Mn2FeWO6 (P1, #1) by r2SCAN+U+rVV10 → mean atomic volume 11 Å3/atom
zinc-blende lithium bromide by DFT-HSE06 → theoretical bandgap 6.2 eV; vs experimental value: LiBr (Fm-3m): band gap = 7.6 eV
BaMnSc2S5 (Pnma, #62) by DFT-r2SCAN → formation enthalpy -2.0 eV per atom
LaPdCu2 (Cmcm, #63) by r2SCAN+rVV10 → crystal density 8.15 g/cm^3, E_compound − E_competing phases 70 meV per atom, cohesive energy of the solid 4.60 eV per atom, D(EF) 0.56 per eV per atom
SnNbO3F (Pna21, #33) by DFT-HSE06 → formation enthalpy -2.3 eV per atom
BiMg3O5 (P63/mmc, #194) by r2SCAN+rVV10 → crystal density 5.39 g/cm^3, E_compound − E_competing phases 206 meV per atom, cohesive energy of the solid 4.67 eV per atom, D(EF) 0.40 per eV per atom
strontium digermanide (P-3m1, #164) by DFT-r2SCAN → magnetic moment 0.0 μ_B/atom
NbVTe3 (P3m1, #156) by r2SCAN+rVV10 (remark: the magnetic order is undecided) → magnetic moment 0.0 μ_B/atom